Simulation summary

[PBEsol] Co₅Pd₂ [C2/m], +3% biaxial strain parallel to (100), zero out-of-plane strain: near-Fermi-level density of states (DOS, window half-width ≈ 0.2 eV) = 1.124 states/eV per atom, DOS spin polarization near EF = -73.40 %, maximum spin magnetic moment on a single atom = 1.843 μ_B, mean in-plane normal stress in the tension-positive convention = 12.53 GPa
[r2SCAN] Pt₃Ni₃Pb₂ [P-4m2] (remark: doubtful): near-Fermi-level density of states (DOS, window half-width ≈ 0.2 eV) = 0.368 states/eV per atom
[PBEsol] CrNiAs [P-62m], (0001) in-plane biaxial strain of -1.2%: near-Fermi-level density of states (DOS, window half-width ≈ 0.2 eV) = 0.593 states/eV per atom, DOS spin polarization near EF = 45.62 %, maximum spin magnetic moment on a single atom = 2.680 μ_B, strain energy = 2.537 meV/atom, mean in-plane normal stress in the tension-positive convention = -2.773 GPa; vs measured: unstrained CrNiAs (P-62m): ordered moment = 1.25 μB (powder, for Cr, neutron diffraction)
[PBEsol] TaHfSi₂ [Pmmn], lattice parameters set to ZrHfSi₂ values: near-Fermi-level density of states (DOS, window half-width ≈ 0.2 eV) = 0.469 states/eV per atom
[LDA] TaNb2C3 [P-3m1], +2.4% uniaxial strain along [0001]: near-Fermi-level density of states (DOS, window half-width ≈ 0.2 eV) = 0.342 states/eV per atom
[RPBE] MnRuO3 [R3c], -1% biaxial strain in the (0001) plane: near-Fermi-level density of states (DOS, window half-width ≈ 0.2 eV) = 0.393 states/eV per atom, DOS spin polarization near EF = 97.06 %, maximum spin magnetic moment on a single atom = 3.474 μ_B
[vdW-DF-cx] TiNbN₂ [Pmm2], lattice parameters set to TiWN₂ values: near-Fermi-level density of states (DOS, window half-width ≈ 0.2 eV) = 0.576 states/eV per atom, average Fermi velocity = 3.013 10⁵ m/s
[LAK] CoPtNi₂ [P2/m]: near-Fermi-level density of states (DOS, window half-width ≈ 0.2 eV) = 0.539 states/eV per atom, average Fermi velocity = 4.321 10⁵ m/s, DOS spin polarization near EF = -48.17 %, maximum spin magnetic moment on a single atom = 2.039 μ_B